DFT results

## PtRhAl2 (space group I-4m2)
vdW-DF results
E_f: -0.8 eV/atom

## HfRu2In (space group P4/mmm)
rSCAN results
E_f: -0.5 eV/atom

## InGa2P2As (space group Imm2)
PET-OMAD-S (machine-learned potential) results
E_f: -0.3 eV/atom

## Cu2Ta3 (space group P-3m1)
LDA results
remark: doubtful: it includes the strain energy of another functional's geometry
E_f: 0.5 eV/atom

## Y2TiInN (space group P4/mmm)
rev-vdW-DF2 results
E_f: -1.0 eV/atom

## RaBi2O6 (space group P-31m)
r²SCAN results
E_f: -1.5 eV/atom

## Cs3CuF6 (space group P-1)
SevenNet-l3i5 (machine-learned potential) results
remark: doubtful
E_f: -2.3 eV/atom

## Si3Sb4 (space group P63/m)
r²SCAN+SOC results
E_f: 0.4 eV/atom

## InGa4AlAs6 (space group P3m1)
GGA-PBEsol results
E_f: -0.3 eV/atom

## InGa2AlSb4 (space group Amm2)
HSE results
E_f: -0.2 eV/atom

## CuGeNO (space group Pmc21)
GGA-PBEsol results
E_f: -0.6 eV/atom

## LiSe (space group Immm)
mBEEF results
remark: doubtful: it includes the strain energy of another functional's geometry
E_f: -0.9 eV/atom

## CdAs2O6 (space group P-31m)
r²SCAN results
E_f: -1.5 eV/atom

## Sn2GeSi (space group P3m1)
r²SCAN results
E_f: 0.2 eV/atom

## Sn4HfS4Se6 (space group P3m1)
rVV10 results
E_f: -0.6 eV/atom

## CaOCl (space group C2/m)
rVV10 results
E_f: -2.4 eV/atom

## Rh3Zn (space group Pm-3m)
HSE results
E_f: -0.2 eV/atom

## CaZrO3 (space group R-3)
r²SCAN+D3(BJ) results
E_f: -3.6 eV/atom
experiment: CaZrO3 (Pnma): formation enthalpy = -1767 kJ/mol (298 K, Kubaschewski's thermochemical tables)

## Zr4MgSn (space group I422)
SCAN results
remark: doubtful: it includes the strain energy of another functional's geometry
E_f: -0.2 eV/atom

## SnPb3Se2Te2 (space group Fmm2)
HSE results
E_f: -0.5 eV/atom

## IrRhCdAl (space group F-43m)
GGA-PBEsol results
E_f: -0.4 eV/atom

## Cd2Zn2STe2Se (space group Pm)
PET-OMAD-S (machine-learned potential) results
E_f: -0.5 eV/atom

## CrIr5 (space group P-62m)
GGA-PBEsol results
E_f: -0.1 eV/atom

## PtCu3Al4 (space group P4/mmm)
optB86b-vdW results
E_f: -0.4 eV/atom